According to GGA-PBEsol, Ta2NbSbO10 in Pm (+1.5% biaxial strain in the (010) plane) has a lattice constant a of 5.346 Å, a lattice parameter b of 3.543 Å, a c of 12.62 Å, a ρ of 5.116 g cm⁻³, an avg. NN distance rNN of 1.878 Å and a d_min(Nb–first shell) of 1.807 Å.
According to GGA-PBEsol, manganese(II) nitride in No. 139 (-3% uniaxial strain along [001]) (remark: not the ground state) has a lattice constant a of 2.830 Å, a c of 11.51 Å, a ρ of 6.950 g cm⁻³, an avg. NN distance rNN of 1.901 Å, a d_min(Mn–first shell) of 1.846 Å and a maximum distance from Mn to its first-shell neighbors of 2.002 Å. Experiment gives unstrained Mn3N2 (I4/mmm) a = 2.977, c = 12.265 Å (powder, XRD Rietveld refinement).
At the rVV10 level, C20H12F2N4O4 in C2/c (+1% biaxial strain in the (100) plane) shows a lattice constant a of 10.12 Å, a lattice parameter b of 9.693 Å, a c of 17.35 Å, a ρ of 1.625 g cm⁻³, an avg. NN distance rNN of 1.187 Å and a d_min(N–first shell) of 1.337 Å. In the lab, C20H12F2N4O4 (C2/c) shows a = 10.8, b = 9.616, c = 17.421 Å (single crystal, 293 K, single-crystal diffraction, on the paper's own axes).
At the r²SCAN level, CaCoNiSi2 in I-4m2 shows a lattice constant a of 3.887 Å, a c of 9.856 Å, a ρ of 4.769 g cm⁻³ and an avg. NN distance rNN of 2.427 Å.
At the r²SCAN level, MoSi2-type AlCr2 (+1% uniaxial strain along [001]) shows a lattice constant a of 2.922 Å, a c of 8.724 Å, a ρ of 5.840 g cm⁻³, an avg. NN distance rNN of 2.444 Å, a d_min(Al–first shell) of 2.624 Å and a maximum distance from Al to its first-shell neighbors of 2.922 Å. Experiment gives unstrained AlCr2 (C11b, I4/mmm) a = 3.005, c = 8.648 Å. Experiment gives unstrained AlCr2 (I4/mmm) a density of 5.633 g/cm³ (X-ray).
At the r²SCAN level, pyrochlore scandium disilicate in No. 227 shows a lattice constant a of 9.301 Å, a ρ of 4.261 g cm⁻³, an avg. NN distance rNN of 1.845 Å, a d_min(O–first shell) of 1.781 Å and a maximum distance from O to its first-shell neighbors of 2.014 Å. When Sc2Si2O7 (Fd-3m) is measured, a = 9.287 Å (powder, X-ray diffraction) and the density is 4.28 g/cm³ (pyrochlore).
According to HSE, Ti3Ca4O10 in No. 139 has a lattice constant a of 3.841 Å, a c of 27.15 Å, a ρ of 3.846 g cm⁻³, an avg. NN distance rNN of 2.048 Å, a d_min(Ti–first shell) of 1.910 Å and a maximum distance from Ti to its first-shell neighbors of 1.967 Å.
At the r²SCAN level, Ti2Si2MoC5 in No. 156 (P3m1 order with 25% unlike pairs) shows a lattice constant a of 3.191 Å, a c of 13.57 Å, a ρ of 4.273 g cm⁻³ and an avg. NN distance rNN of 1.939 Å.